EAM (force field) run on B2 cobalt aluminide finished: mean atomic volume = 11 A^3/atom
r2SCAN+D3(BJ)-ATM run on Sr2RuZnO6 in I4/m, #87 finished: D(E) averaged from about 0.2 eV below to about 0.2 eV above EF = 0.410 states/eV per atom, degree of spin polarisation around EF = 100 %, largest on-site spin moment = 1.205 μB
PBEsol run on Cs2ScI5 in P4/mmm, #123, -1.5% uniaxial strain along [001] (remark: doubtful) finished: conduction-band effective mass = 2.19 mₑ
Stillinger-Weber (force field) run on zinc-blende ZnSe in F-43m, +3.6% shear strain between [110] and [001] finished: strain energy = 2.814 meV/atom, shear stress σs = 1.114 GPa
PET-OMAD-S (machine-learned potential) run on B2 RuGa in Pm-3m, #221, +1.5% biaxial strain in the (001) plane finished: mean atomic volume = 14 A^3/atom [experiment: unstrained RuGa (Pm-3m): volume 13.64 Å³/atom (diffraction)]
PBEsol run on Ni8CuAu3 in P-6m2, at 6 GPa finished: relative volume change = -2.860 %
r2SCAN+rVV10 run on C9H5N in P-1, #2, +1.5% biaxial strain in the (001) plane (remark: doubtful) finished: hole effective mass mh* harmonically averaged over directions = 2.643 mₑ
r2SCAN+SOC run on PbSnBi2 in Fm-3m, #225 finished: D(E) averaged from about 0.2 eV below to about 0.2 eV above EF = 0.619 states/eV per atom, Fermi-surface average of vF = 9.561 10⁵ m/s
PBEsol run on Mn2Ni3 in R-3m, -3.6% biaxial strain in the (10-10) plane finished: lattice parameter c = 28.96 angstrom, calculated density = 9.592 g/cm^3, mean nearest-neighbour distance = 2.347 angstrom, shortest Mn–X distance (X in the first shell) = 2.338 angstrom, longest Mn bond length in the first coordination shell = 2.478 angstrom, relative change in the (10-10) interplanar spacing = 3.206 %
BEEF-vdW run on Sr2OPo in P4/nmm, #129 finished: stiffness matrix element C13 = 12.13 GPa, stiffness matrix element C33 = 68.35 GPa, stiffness matrix element C44 = 14.07 GPa, Poisson's ratio (Voigt–Reuss–Hill average) = 0.295
BLYP run on elpasolite Cs2NaYBr6 (remark: doubtful) finished: conduction-band effective mass = 1.64 mₑ
PBEsol run on FeCo4Pd2Pt3 in Pmm2, #25, at 5 GPa finished: D(E) averaged from about 0.2 eV below to about 0.2 eV above EF = 1.055 states/eV per atom, degree of spin polarisation around EF = -65.19 %, largest on-site spin moment = 2.876 μB